Within PBEsol, orthorhombic ordered SnZr0.5Ti0.5O3 (No. 25) is found to have a lowest optical phonon at the zone centre (negative if imaginary) of -64.27 cm⁻¹, a mean electronic relative permittivity of 6.808 and a long-wavelength refractive index (mean over directions) of 2.609.
In the lab, Te (P3121) shows a highest zone-centre phonon of 142 cm⁻¹ (crystalline tellurium, Raman scattering). t-tellurium was studied in PBE+D3 (remark: without LO-TO splitting), where its top optical phonon equals 128 cm⁻¹.
TiPtAl2 (Fm-3m) (+1% uniaxial strain along [110]) was studied in LAK, where its net moment equals 0.56 μB per atom.
Within HSE06, orthorhombic KFeZr2O6 (No. 38) (remark: not the ground state) is found to have a calculated band gap of 2.82 eV.
rhombohedral Zn3InGaO6 (No. 160) ((0001)-plane biaxial strain: +3.6%, cell clamped out of plane) was studied in PBEsol, where its energy relative to the unstrained cell equals 30.57 meV/atom and its mean in-plane stress, positive in tension equals 10.82 GPa.
Within PBE, rhombohedral ordered Sn0.1Si0.9 (No. 160) is found to have a density of 2.834 g/cm³, a mean distance to the nearest neighbour of 2.384 Å, a lattice constant a of 3.942 Å, a lattice constant c of 48.52 Å and a mean distance from the Sn site to its 4 nearest neighbours of 2.539 Å.
AuVO2 (R-3m) was studied in PBE, where its net moment equals 0.27 μB per atom.
tetragonal WSeO6 (No. 99) was studied in LDA, where its volume equals 12.5 Å³ per atom.